Calculated properties

[r2SCAN] Y12FeCo4Pb [Immm]: shear elastic modulus = 32 GPa, modulus of elasticity in tension = 81 GPa
[r2SCAN] tetragonal Ti₅Ba₂O₉ [P4/mmm, no. 123]: cell volume per atom = 12.3 Å³/atom
[r2SCAN] monoclinic AlFeHfH [C2/m, no. 12]: calculated band gap = 0.00 eV
[r2SCAN+rVV10] CuInGe2P4 [P-3m1]: formation energy from the elements = 0.12 eV atom⁻¹
[r2SCAN] Sr2CoPd2Si [C2/m], (20-1) surface: work function = 1.88 eV
[the RPA on formation and cohesion (on r2SCAN's orbitals)] tetragonal ZnCoMn₂ [P4/mmm, no. 123] (remark: from α-Mn and ferromagnetic hcp Co): random-phase-approximation (RPA) formation energy = -0.11 eV atom⁻¹
[r2SCAN+U] triclinic CoWO₆B [P1, no. 1]: density = 6.40 g/cm3, E_hull (compound itself excluded from the hull) = 106 meV atom⁻¹
[r2SCAN] CaAgCuCl4 [P42/mnm]: formation energy from the elements = -1.49 eV atom⁻¹
[r2SCAN] orthorhombic Zn₂FeHf [Pnma, no. 62]: formation energy from the elements = -0.20 eV atom⁻¹
[r2SCAN+DMFT at 600 K with a fixed double counting] orthorhombic dimanganese boride: magnetic-ion share of the DMFT DOS at the gap edge where that share is smaller (0 if gapless or if a wide band sets the gap) = 0.00 %
[r2SCAN] monoclinic PtZr₄Si₄(1 1 4) surface [C2/m, no. 12]: γ_surf = 1.70 J m⁻²
[r2SCAN] tetragonal Sn₂Al₃Nb₁₅(0 0 1) surface [P-4m2, no. 115]: γ_surf = 2.01 J m⁻²
[r2SCAN] triclinic CrScBa₂N₄ [P-1, no. 2]: formation energy from the elements = -1.21 eV atom⁻¹
[r2SCAN] orthorhombic Fe₄LuSi₂(1 2 1) surface [Pnnm, no. 58]: γ_surf = 2.14 J m⁻²
[r2SCAN] cubic GaZn₃Mn₄ [Im-3m, no. 229]: density = 7.02 g/cm3, E_hull (compound itself excluded from the hull) = 16 meV atom⁻¹, cohesive energy of the solid = 2.65 eV atom⁻¹, DOS at E_F = 0.53 per eV per atom
[r2SCAN] rhombohedral AgYO₂ [R-3m, no. 166]: calculated minimum direct band gap = 3.53 eV
[r2SCAN] Ra2MoO4 [Pnma]: density = 7.48 g/cm3, E_hull (compound itself excluded from the hull) = 120 meV atom⁻¹, cohesive energy of the solid = 5.29 eV atom⁻¹
[RPBE] Be2B6O11 [P-1], compare: mixture: RPBE equilibrium volume = 7.44 Å³/atom, E_form (GGA-RPBE) = -2.242 eV atom⁻¹
[r2SCAN] Rh3F4 [P-3]: formation energy from the elements = -1.24 eV atom⁻¹
[r2SCAN+DMFT at 600 K, paramagnetic] orthorhombic VAlBO₄ [Pnma, no. 62], double counting: following, bands: r2scan, kelvin: 600: largest PM-state long-lived site magnetic moment along one axis calculated with DMFT = 2.96 μ_B
[r2SCAN+rVV10] monoclinic Zr₂SiSe₆ [P2₁/c, no. 14]: cell volume per atom = 25.9 Å³/atom
[PBEsol] orthorhombic VNbSrNaO₆ [Fdd2, no. 43]: density = 5.03 g/cm3, E_hull (compound itself excluded from the hull) = 32 meV atom⁻¹, DOS at E_F = 0.19 per eV per atom
[r2SCAN+rVV10] orthorhombic TiK₃Te₃ [Cmce, no. 64]: density = 3.40 g/cm3, E_hull (compound itself excluded from the hull) = 6 meV atom⁻¹, cohesive energy of the solid = 3.29 eV atom⁻¹
[r2SCAN+rVV10] AgZnBSe3 [I-4]: calculated minimum direct band gap = 1.76 eV
[r2SCAN] cubic Cr₄ScCuS₈ [F-43m, no. 216]: net magnetic moment μ = 0.86 μB per atom
[r2SCAN] tetragonal In₄Pd₃MnTi₈ [P4/mmm, no. 123]: maximum on-site magnetic moment = 2.70 μ_B, saturation magnetic polarisation J_s = 0.00 T, magnitude of the spin polarisation P at the Fermi energy = 0.00 %, lowest energy among non-FM spin configurations, referenced to FM = -44 meV per magnetic atom
[PBEsol+DMFT at 600 K with a fixed double counting, paramagnetic] cubic Co₆TaTi [Fm-3m, no. 225], double counting: fixed, bands: pbesol, kelvin: 600: DMFT gap in the paramagnetic phase = 0.0 eV, DMFT mass renormalization = 1.54, electronic specific heat coefficient γ per formula unit from dynamical mean-field theory = 34.3 mJ/(mol K²), largest PM-state long-lived site magnetic moment along one axis calculated with DMFT = 0.29 μ_B, largest equal-time local moment along one axis in DMFT = 1.60 μ_B
[the RPA on the volume (on r2SCAN's orbitals)] low clinoenstatite magnesium metasilicate: volume in the random-phase approximation = 10.40 Å³/atom; vs experiment: volume 10.41 Å³/atom (diffraction)
[r2SCAN+U+rVV10] orthorhombic V₂HfO₅ [Cmcm, no. 63]: cell volume per atom = 12.2 Å³/atom
[HSEsol] CsTaSe3 [P63/mmc]: calculated band gap = 0.00 eV
[r2SCAN] Mn4Fe [I4/m]: density = 7.05 g/cm3, E_hull (compound itself excluded from the hull) = 25 meV atom⁻¹, cohesive energy of the solid = 3.49 eV atom⁻¹, DOS at E_F = 0.54 per eV per atom
[r2SCAN] monoclinic Ti₃C [C2/m, no. 12]: formation energy from the elements = -0.47 eV atom⁻¹